DFT results

MACE-MPA-0+D3(BJ) (machine-learned potential) gives CdSnSiO5 (space group C2/c) a cell volume per atom of 12.4 Å3/atom.

LDA predicts that SnScTe (space group No. 129) (+1% biaxial strain in the (001) plane) has a cell volume per atom of 23.7 Å3/atom.

PBEsol gives Al₃Ru₂ (space group No. 139) a cell volume per atom of 13.5 Å3/atom.

TM predicts that Mg2CdSe3 (space group Cc) has a cell volume per atom of 26.7 Å3/atom.

LDA gives 1T-PdS2 (space group P-3m1) (remark: doubtful: it relaxed to a cell whose proportions differ from the given one's by over 8%) a cell volume per atom of 15.9 Å3/atom. In the lab, PdS2 (Pbca) shows a volume of 18.99 Å³/atom (diffraction).

r²SCAN+rVV10 gives ZrSn₂S₃Te₃ (space group No. 156) a cell volume per atom of 27.5 Å3/atom.

HSEsol gives Ir₄FeGe₃ (space group No. 123) (remark: doubtful) a cell volume per atom of 13.8 Å3/atom.

PBEsol predicts that Al₂In₃N₂P₃ (space group No. 160) has a cell volume per atom of 19.1 Å3/atom.

HSE06 predicts that Ni₆VTiSc₄ (space group No. 12) (at 15 GPa) has a cell volume per atom of 13.4 Å3/atom.

r²SCAN gives Al₄Co₅Ge (space group No. 123) a cell volume per atom of 11.4 Å3/atom.

PET-MAD-S 1.6 (machine-learned potential) gives Mg2CdSn2Te5 (space group R3m) a cell volume per atom of 38.0 Å3/atom.

SevenNet-0 (machine-learned potential) gives Zn₆CuFe (space group No. 123) (remark: not the ground state) a cell volume per atom of 13.7 Å3/atom.

r²SCAN gives ordered Zr₁.₅Ti₀.₅N (space group No. 38) a cell volume per atom of 15.2 Å3/atom.

MACE-MPA-0 (machine-learned potential) predicts that PbGeO₄ (space group No. 14) has a cell volume per atom of 11.1 Å3/atom.

PET-MAD-S 1.6 (machine-learned potential) predicts that GeSe₂ (germanium diselenide) (space group No. 122) (-3% biaxial strain in the (110) plane) has a cell volume per atom of 27.2 Å3/atom.

GFN1-xTB (tight binding) predicts that AgBrCl (space group P21/m) (+1% uniaxial strain along [010]) (remark: doubtful: it relaxed to a cell whose proportions differ from the given one's by over 8%) has a cell volume per atom of 25.7 Å3/atom.

HSEsol gives IrMo (space group No. 123) a cell volume per atom of 14.3 Å3/atom. In experiments on IrMo (Pmma), the volume is 14.64 Å³/atom (diffraction).

PBEsol predicts that HgCuAuGeS₄ (space group No. 82) has a cell volume per atom of 20.8 Å3/atom.

r²SCAN+D3(BJ) gives VF₂Cl₂ (space group No. 13) (at 1.5 GPa) a cell volume per atom of 17.7 Å3/atom.

HSE06 gives ordered ZrTiGe₀.₅Si₀.₅ (space group No. 99) (-1% biaxial strain in the (001) plane) a cell volume per atom of 17.5 Å3/atom.

r²SCAN predicts that ScAu2Cd (space group Fm-3m) has a cell volume per atom of 18.9 Å3/atom.

PET-MAD-S 1.6 (machine-learned potential) gives CuPtMg₄ (space group No. 97) a cell volume per atom of 18.2 Å3/atom.

HSEsol predicts that In₂Au₂MgSr (space group No. 164) has a cell volume per atom of 23.6 Å3/atom.

r²SCAN predicts that InS (indium monosulfide) (space group No. 58) (-4.5% biaxial strain in the (010) plane) has a cell volume per atom of 23.1 Å3/atom. In the lab, unstrained InS (Pnnm) shows a volume of 23.29 Å³/atom (diffraction).